Calculations on In3AsP2 (P4mm) with DFT (PBE) yield a density of 5.820 g/cm³, a mean distance to the nearest neighbour of 2.618 Å, a lattice constant a of 3.985 Å, a lattice constant c of 8.646 Å and a mean distance from P to its 6 nearest neighbours of 2.786 Å. With DFT (PBEsol), we obtain for ordered Hf0.75Zr0.25O2 (P21) a density of 9.166 g/cm³, a mean distance to the nearest neighbour of 2.085 Å, a lattice constant a of 5.150 Å, a lattice constant b of 10.09 Å, a lattice constant c of 5.261 Å and a β of the conventional cell of 90.01 °. With DFT (PBE), we obtain for ordered Ga0.6Al0.4P0.2Sb0.4As0.4 (Cm) a density of 4.487 g/cm³, a mean distance to the nearest neighbour of 2.494 Å, a lattice constant a of 21.59 Å, a lattice constant b of 4.162 Å, a lattice constant c of 5.881 Å and a β of the conventional cell of 105.7 °. With DFT (PBEsol), we obtain for Pd6Si2Ge (P-6) a density of 9.976 g/cm³, a mean distance to the nearest neighbour of 2.476 Å, a lattice constant a of 6.538 Å, a lattice constant c of 3.450 Å, a mean distance from Ge to its 9 nearest neighbours of 2.639 Å and a mean distance from Si to its 9 nearest neighbours of 2.503 Å. Calculations on ordered Cd0.5Mg0.5S0.75Te0.25 (Pm) with DFT (PBEsol) yield a density of 3.987 g/cm³, a mean distance to the nearest neighbour of 2.500 Å, a lattice constant a of 6.808 Å, a lattice constant b of 4.205 Å, a lattice constant c of 7.234 Å and a β of the conventional cell of 90.08 °. With DFT (PBEsol), we obtain for AgCu3Li4S4 (I-42m) a density of 4.269 g/cm³, a mean distance to the nearest neighbour of 2.399 Å, a lattice constant a of 5.639 Å, a lattice constant c of 11.12 Å, a mean distance from Cu to its 10 nearest neighbours of 2.647 Å and a mean distance from Ag to its 10 nearest neighbours of 2.692 Å. With DFT (PBEsol), we obtain for Hf4CN3 (Pm-3m) a density of 13.82 g/cm³, a mean distance to the nearest neighbour of 2.259 Å, a lattice constant a of 4.519 Å, a mean distance from C to its 6 nearest neighbours of 2.259 Å and a mean distance from N to its 6 nearest neighbours of 2.259 Å. Calculations on Sr4Ti2NbSnO12 (I4/mmm) with DFT (PBE) yield a density of 5.430 g/cm³, a mean distance to the nearest neighbour of 2.161 Å, a lattice constant a of 8.031 Å, a lattice constant c of 8.059 Å, a mean distance from Sn to its 6 nearest neighbours of 2.045 Å and a mean distance from Nb to its 6 nearest neighbours of 1.997 Å. Calculations on CuHf2 (C2/m) with DFT (PBEsol) yield a density of 12.76 g/cm³, a mean distance to the nearest neighbour of 2.610 Å, a lattice constant a of 10.43 Å, a lattice constant b of 3.181 Å, a lattice constant c of 7.958 Å and a β of the conventional cell of 124.0 °. With DFT (PBEsol), we obtain for SnGaIn2Ag12 (I4/mmm) a density of 10.26 g/cm³, a mean distance to the nearest neighbour of 2.880 Å, a lattice constant a of 5.817 Å, a lattice constant c of 16.39 Å, a mean distance from Sn to its 12 nearest neighbours of 2.908 Å and a mean distance from Ga to its 12 nearest neighbours of 2.878 Å. With DFT (PBEsol), we obtain for Ti4NbRuC3N3 (Pm) a density of 6.496 g/cm³, a mean distance to the nearest neighbour of 2.091 Å, a lattice constant a of 5.197 Å, a lattice constant b of 3.037 Å, a lattice constant c of 7.507 Å and a β of the conventional cell of 90.17 °. Calculations on Cu3Zn2Ca (Cmmm) with DFT (PBEsol) yield a density of 6.498 g/cm³, a mean distance to the nearest neighbour of 2.578 Å, a lattice constant a of 5.184 Å, a lattice constant b of 8.751 Å, a lattice constant c of 4.072 Å and a mean distance from Zn to its 6 nearest neighbours of 2.536 Å. Calculations on TiO2 (titanium dioxide) (P3121) with DFT (PBE) yield a density of 2.205 g/cm³, a mean distance to the nearest neighbour of 1.818 Å, a lattice constant a of 5.745 Å, a lattice constant c of 6.312 Å and a mean distance from Ti to its 4 nearest neighbours of 1.818 Å. Experimentally, TiO2 (rutile, P42/mnm) has a density of 4260 kg/m³ (298 K). With DFT (r2SCAN), we obtain for ordered CsAl0.5Ga0.5S2 (C2) a density of 3.248 g/cm³, a mean distance to the nearest neighbour of 2.619 Å, a lattice constant a of 7.520 Å, a lattice constant b of 12.37 Å, a lattice constant c of 5.839 Å and a β of the conventional cell of 112.5 °. Calculations on SnGe2ZnO4 (Pmm2) with rVV10 yield a density of 4.939 g/cm³, a mean distance to the nearest neighbour of 2.072 Å, a lattice constant a of 3.529 Å, a lattice constant b of 8.092 Å, a lattice constant c of 4.631 Å and a mean distance from Sn to its 4 nearest neighbours of 2.272 Å. With DFT (PBEsol), we obtain for ordered Ga0.5Al0.5Sb0.25As0.75 (Fmm2) a density of 4.623 g/cm³, a mean distance to the nearest neighbour of 2.480 Å, a lattice constant a of 8.193 Å, a lattice constant b of 8.194 Å, a lattice constant c of 11.55 Å and a mean distance from Sb to its 4 nearest neighbours of 2.619 Å. With DFT-LDA, we obtain for cubic barium stannate a density of 7.327 g/cm³, a mean distance to the nearest neighbour of 2.220 Å and a mean distance from Sn to its 6 nearest neighbours of 2.050 Å. In experiments on it, the density is 7.24 g/cm³. With DFT (PBEsol), we obtain for Heusler InCu2Lu (Fm-3m) a density of 10.30 g/cm³, a mean distance to the nearest neighbour of 2.795 Å, a lattice constant a of 6.454 Å and a mean distance from Cu to its 8 nearest neighbours of 2.795 Å. As measured, it has a = 6.509 Å (diffraction). With DFT (r2SCAN), we obtain for Al4GaAsSb4 (Cm) a density of 4.376 g/cm³, a mean distance to the nearest neighbour of 2.593 Å, a lattice constant a of 14.24 Å, a lattice constant b of 4.306 Å, a lattice constant c of 10.52 Å and a β of the conventional cell of 119.5 °. With DFT (PBEsol), we obtain for Nb2Co2NiPtSi4 (C222) a density of 8.426 g/cm³, a mean distance to the nearest neighbour of 2.338 Å, a lattice constant a of 5.138 Å, a lattice constant b of 10.00 Å, a lattice constant c of 5.136 Å and a mean distance from Ni to its 4 nearest neighbours of 2.198 Å. Calculations on Sb4SeS3I4 (Pm) with PBE+D3(BJ) yield a density of 5.523 g/cm³, a mean distance to the nearest neighbour of 2.738 Å, a lattice constant a of 8.491 Å, a lattice constant b of 4.069 Å, a lattice constant c of 10.18 Å and a β of the conventional cell of 90.62 °. With DFT (PBE), we obtain for Ag4ScMg3 (Im-3m) a density of 5.949 g/cm³, a mean distance to the nearest neighbour of 2.920 Å, a lattice constant a of 6.744 Å, a mean distance from Sc to its 8 nearest neighbours of 2.920 Å and a mean distance from Mg to its 8 nearest neighbours of 2.920 Å. With r²SCAN+D3(BJ), we obtain for ordered W0.75Mo0.25STe0.75Se0.25 (Pm) a density of 8.106 g/cm³, a mean distance to the nearest neighbour of 2.494 Å, a lattice constant a of 5.722 Å, a lattice constant b of 3.315 Å, a lattice constant c of 13.37 Å and a β of the conventional cell of 91.48 °. Calculations on MoHfGaAlO8 (Cm) with DFT (r2SCAN) yield a density of 5.644 g/cm³, a mean distance to the nearest neighbour of 1.848 Å, a lattice constant a of 12.47 Å, a lattice constant b of 3.804 Å, a lattice constant c of 6.492 Å and a β of the conventional cell of 107.5 °. Calculations on Ga2InAl3As6 (P1) with DFT (r2SCAN) yield a density of 4.586 g/cm³, a mean distance to the nearest neighbour of 2.465 Å, a lattice constant a of 7.033 Å, a lattice constant b of 7.033 Å, a lattice constant c of 7.034 Å and a mean distance from In to its 4 nearest neighbours of 2.614 Å. Calculations on ordered Sn0.75Ge0.25O (I4mm) with rVV10 yield a density of 5.732 g/cm³, a mean distance to the nearest neighbour of 2.174 Å, a lattice constant a of 5.415 Å, a lattice constant c of 9.737 Å, a mean distance from Sn to its 4 nearest neighbours of 2.263 Å and a mean distance from Ge to its 4 nearest neighbours of 2.121 Å. Calculations on Mg3Si2GeN3P3 (P31m) with DFT (PBEsol) yield a density of 2.904 g/cm³, a mean distance to the nearest neighbour of 1.954 Å, a lattice constant a of 6.080 Å, a lattice constant c of 6.014 Å, a mean distance from Ge to its nearest neighbour of 1.815 Å and a mean distance from Si to its nearest neighbour of 1.684 Å. With DFT (PBEsol), we obtain for Al2Ga4SbP2N3 (Pm) a density of 4.718 g/cm³, a mean distance to the nearest neighbour of 2.062 Å, a lattice constant a of 6.460 Å, a lattice constant b of 3.443 Å, a lattice constant c of 8.841 Å and a β of the conventional cell of 90.93 °. Calculations on Co3TiHfGeSi3 (Pm) with DFT (PBE) yield a density of 7.547 g/cm³, a mean distance to the nearest neighbour of 2.397 Å, a lattice constant a of 5.971 Å, a lattice constant b of 3.906 Å, a lattice constant c of 6.008 Å and a β of the conventional cell of 118.4 °. Calculations on ordered Hf0.5Zr0.5SO (Cmmm) with DFT (PBE) yield a density of 5.879 g/cm³, a mean distance to the nearest neighbour of 2.261 Å, a lattice constant a of 6.869 Å, a lattice constant b of 8.844 Å, a lattice constant c of 3.402 Å and a mean distance from O to its 3 nearest neighbours of 2.138 Å. Calculations on SiC3 (P-4m2) with DFT (PBE) yield a density of 3.293 g/cm³, a mean distance to the nearest neighbour of 1.696 Å, a mean distance from C to its 4 nearest neighbours of 1.712 Å and a mean distance from Si to its 4 nearest neighbours of 1.837 Å. Calculations on H5P3O10 (P-1) with r²SCAN+D3(BJ) yield a density of 2.676 g/cm³, a mean distance to the nearest neighbour of 1.239 Å, a lattice constant a of 4.394 Å, a lattice constant b of 5.507 Å, a lattice constant c of 6.882 Å and a mean distance from P to its 4 nearest neighbours of 1.582 Å.